At the HSE06 level, the (10$\bar{1}$0) surface of Hf$_3$Ti$_3$GeSi$_2$ (P$\bar{6}$2m) (18.1-Å-thick slab) shows a calculated band gap E$_g$ of 0.00 eV.

According to HISS, the (100) surface of Ag$_8$Sn$_3$ (C2/m) (13.6-Å-thick slab) has a calculated band gap E$_g$ of 0.00 eV.

According to HSE06, the (10-11) surface of Nb7Ir6 (R-3m) (8.9 Å film) has a calculated band gap E$_g$ of 0.00 eV.

According to HSE06, the (100) surface of Ni$_3$B (trinickel boride) (Cmcm) (6.8-Å-thick slab) has a calculated band gap E$_g$ of 0.00 eV. Experiment gives bulk Ni3B (Pnma) a band gap of 0 eV (a metal, no gap).

At the r²SCAN level, AgCuIn$_2$Bi$_2$ (F222) shows a calculated band gap E$_g$ of 0.00 eV.

At the HSE06 level, the (10$\bar{1}$1) surface of hexagonal yttrium oxide (P$\bar{3}$m1) (22.1-Å-thick slab) shows a calculated band gap E$_g$ of 1.39 eV. Experimentally, bulk Y2O3 (cubic, Ia-3) has a band gap of 5.6 eV.

At the vdW-DF2 level, Cs$_2$SnCl$_6$ (cesium hexachlorostannate) (P$\bar{3}$m1) shows a calculated band gap E$_g$ of 2.64 eV. In experiments on Cs2SnCl6 (Fm-3m), the optical gap is 4.66 eV (diffuse reflectance).

At the HSEsol level, a freestanding sheet of SbS$_2$ (C2/m) (2 ML) shows a calculated band gap E$_g$ of 1.89 eV.

According to r²SCAN, a (001) thin film of Ti$_2$TaNb$_8$ (≈12-Å-thick layer with the outermost Nb substituted by Zr, indices in the ordered crystal's lattice basis) has a calculated band gap E$_g$ of 0.00 eV.

According to PBEsol, the (100) surface of HfO$_2$ (hafnium oxide) (C2/m) (5.2-Å-thick slab) has a calculated band gap E$_g$ of 3.98 eV. As measured, bulk HfO2 (phase not stated) has a band gap of 5.9 eV.

According to DD-r²SCANH, InGa3Al8As12 (Cm) has a calculated band gap E$_g$ of 2.21 eV.

According to PBEsol, Cu$_2$SiSSe$_2$ (Cmc2$_1$) has a calculated band gap E$_g$ of 0.69 eV.

According to HSE06, the (110) surface of TiNb3 (Fm-3m) (13.8 Å film) has a calculated band gap E$_g$ of 0.00 eV.

At the HSE06 level, the (110) surface of LiTaRuSi (F$\bar{4}$3m) (19.1-Å-thick slab) shows a calculated band gap E$_g$ of 0.00 eV.

At the GAM level, the (010) surface of Ca$_3$PdCu (P2$_1$/m) (6.3-Å-thick slab) shows a calculated band gap E$_g$ of 0.00 eV.

According to HSE06, YAgSeTe (C2/m) has a calculated band gap E$_g$ of 2.30 eV.

According to HSE06, RbLiZnO$_2$ (C2/m) has a calculated band gap E$_g$ of 3.81 eV.

According to MS0, the (010) surface of Ga$_2$AlAsTe$_3$ (Cm) (8.2-Å-thick slab) has a calculated band gap E$_g$ of 1.39 eV.

According to r²SCAN+SOC, the (100) surface of Ir$_2$PdSi$_2$ (P4/mbm) (17.5-Å-thick slab) has a calculated band gap E$_g$ of 0.00 eV.

At the HSE06 level, the (100) surface of GeSiC (I4$_1$md) (10.0-Å-thick slab) shows a calculated band gap E$_g$ of 0.00 eV.

According to HISS+SOC, the (10$\bar{1}$0) surface of TiNbSi (P$\bar{6}$2m) (17.6-Å-thick slab) has a calculated band gap E$_g$ of 0.00 eV.

At the HSE06 level, the (010) surface of CdZn3S4 (Pmn21) (13.4 Å film) shows a calculated band gap E$_g$ of 2.66 eV. Measurements on Cd0.25Zn0.75S (alloy, P63mc) find a band gap of 3.2 eV (film, optical absorption).

At the HSE06 level, the (110) surface of Pd$_4$P (I4$_1$/a) (7.2-Å-thick slab) shows a calculated band gap E$_g$ of 0.00 eV.

At the PBEsol level, the (10$\bar{1}$0) surface of Sc$_3$CoGa$_3$Sn$_2$ (P$\bar{6}$2m) (6.0-Å-thick slab) shows a calculated band gap E$_g$ of 0.00 eV.